PdSn2 (I41/acd) | r2SCAN+rVV10 | formation enthalpy: -0.37 eV atom⁻¹ [experiment: formation enthalpy = -150 kJ/mol (at 300 K, by direct drop calorimetry)]
C15 HfV2 (Fd-3m, #227) | DFT-r2SCAN | formation enthalpy: 0.03 eV atom⁻¹
NbSbO4 (Pna21) | RPBE | formation enthalpy: -1.96 eV atom⁻¹
WAl4 (Cm, #8) | MS2 | formation enthalpy: -0.14 eV atom⁻¹
chalcopyrite zinc tin diphosphide | DFT-HSE06 | formation enthalpy: -0.26 eV atom⁻¹ [experiment: formation enthalpy = -86.6 kJ/mol]
monoclinic copper germanium sulphide (Cc, #9) | revPBE | formation enthalpy: -0.28 eV atom⁻¹ [experiment: formation enthalpy = -226 kJ/mol (298 K, EMF)]
cubic ZrO2 (Fm-3m) | r2SCAN+rVV10 | formation enthalpy: -3.76 eV atom⁻¹ [experiment: ZrO2 (monoclinic, P21/c): formation enthalpy = -261.5 kcal/mol (298 K)]
B2 ScPt | LAK | formation enthalpy: -1.29 eV atom⁻¹ [experiment: formation enthalpy = -209.6 kJ/mol]
marcasite-type ruthenium diantimonide | DFT-HSE06 | formation enthalpy: -0.44 eV atom⁻¹ [experiment: formation enthalpy = -50.4 kJ/mol (give or take 0.016, by direct synthesis calorimetry)]
boron subphosphide (B6P) (R-3m, #166) | B3LYP | formation enthalpy: -0.34 eV atom⁻¹ [experiment: formation enthalpy = -129.7 kJ/mol, or -0.19204 eV/atom (298 K, from white phosphorus; uncertainty up to 25 kcal/mol; assumed Debye temperature used, vapour equilibrium)]
cotunnite-type plumbous bromide (Pnma, #62) | MS2 | formation enthalpy: -0.87 eV atom⁻¹ [experiment: formation enthalpy = -0.963 eV/atom (298 K)]
FeB-type lanthanum monosilicide (Pnma, #62) | HSEsol | formation enthalpy: -0.85 eV atom⁻¹ [experiment: formation enthalpy = -130 kJ/mol (298 K)]
alpha-anhydrous cadmium sulfate | revPBE+D3 | formation enthalpy: -1.32 eV atom⁻¹ [experiment: formation enthalpy = -926.17 kJ/mol (298 K)]
tantalum(IV) chloride (TaCl4) (C2/m, #12) | DFT-r2SCAN | formation enthalpy: -1.56 eV atom⁻¹ [experiment: formation enthalpy = -705 kJ/mol, or -1.461 eV/atom (monoclinic, 298 K)]
barite-type plumbous sulfate | DFT-r2SCAN | formation enthalpy: -1.59 eV atom⁻¹ [experiment: formation enthalpy = -219.9 kcal/mol (BaSO4 type, 298 K)]
cubic Laves phase YFe2 | DFT-r2SCAN | formation enthalpy: 0.05 eV atom⁻¹
rocksalt silver monobromide | r2SCAN+D3 | formation enthalpy: -0.43 eV atom⁻¹ [experiment: formation enthalpy = -100.4 kJ/mol, or -0.5203 eV/atom (bromargyrite, 298 K)]
scandium trichloride (ScCl3) (R-3, #148) | DFT (LDA) | formation enthalpy: -2.36 eV atom⁻¹ [experiment: formation enthalpy = -919 kJ/mol]
orthorhombic strontium hafnium oxide (Pnma, #62) | r2SCAN, corrected for spin-orbit coupling | formation enthalpy: -3.65 eV atom⁻¹ [experiment: formation enthalpy = -1784 kJ/mol, or -3.697 eV/atom (298 K, Kubaschewski's thermochemical tables)]
brucite Mg(OH)2 (P-3m1) | DFT-r2SCAN | formation enthalpy: -1.86 eV atom⁻¹ [experiment: formation enthalpy = -924.8 kJ/mol, or -1.917 eV/atom (298.15 K, assessed experimental reference value)]
L12 YPt3 | BEEF-vdW | formation enthalpy: -1.01 eV atom⁻¹ [experiment: formation enthalpy = -348 kJ/mol (give or take 0.021, by direct synthesis calorimetry)]
β-thorium disilicide | vdW-DF2 | formation enthalpy: -0.31 eV atom⁻¹ [experiment: formation enthalpy = -174.1 kJ/mol, or -0.6015 eV/atom (hexagonal, 298 K)]
Tl2BiP2S7 (C2/c, #15) | revTPSS | formation enthalpy: -0.40 eV atom⁻¹
zincblende mercury(II) telluride | revTPSS | formation enthalpy: -0.11 eV atom⁻¹ [experiment: formation enthalpy = -33.9 kJ/mol (298 K)]
wurtzite-derived beryllium silicon nitride | revTPSS | formation enthalpy: -1.28 eV atom⁻¹
La3Se4 (I-43d) | PBE0 | formation enthalpy: -2.25 eV atom⁻¹ [experiment: formation enthalpy = -1340 kJ/mol (298 K)]
lanthanum hexaboride (LaB6) (Pm-3m, #221) | vdW-DF3-opt2 | formation enthalpy: -0.57 eV atom⁻¹ [experiment: formation enthalpy = -400.4 kJ/mol (298 K, solution calorimetry in Pt)]
livingstonite HgSb4S8 | PBE+D3 | formation enthalpy: -0.29 eV atom⁻¹
Cr3Ir (Pm-3n) | HSE06, corrected for spin-orbit coupling | formation enthalpy: 0.09 eV atom⁻¹
NaVSi2O6 pyroxene | DFT-PBE | formation enthalpy: -2.51 eV atom⁻¹
chalcopyrite lithium gallium ditelluride | r2SCAN+D4 | formation enthalpy: -0.73 eV atom⁻¹
half-Heusler MnIrSn | DFT-PBE | formation enthalpy: -0.10 eV atom⁻¹